First-principles data

zinc-blende tin carbide was studied in DFT (PBEsol), where its lattice constant a equals 5.027 Å, its density equals 6.833 g/cm³ and its mean distance to the nearest neighbour equals 2.177 Å.
trigonal GST-147 (+2% biaxial strain in the (0001) plane) was studied in rVV10, where its lattice constant a equals 4.465 Å, its lattice constant c equals 23.44 Å, its density equals 5.962 g/cm³, its mean distance to the nearest neighbour equals 3.096 Å, its shortest distance from Ge to its first shell of neighbours equals 3.083 Å and its longest distance from Ge to its first shell of neighbours equals 3.083 Å. In experiments on unstrained GeSb4Te7 (hexagonal layered 12-layer stack, P-3m1), a = 4.24, c = 23.8 Å (powder X-ray diffraction). In experiments on unstrained GeSb4Te7 (trigonal, P-3m1), the density is 6.503 g/cm³ (calculated from lattice parameters).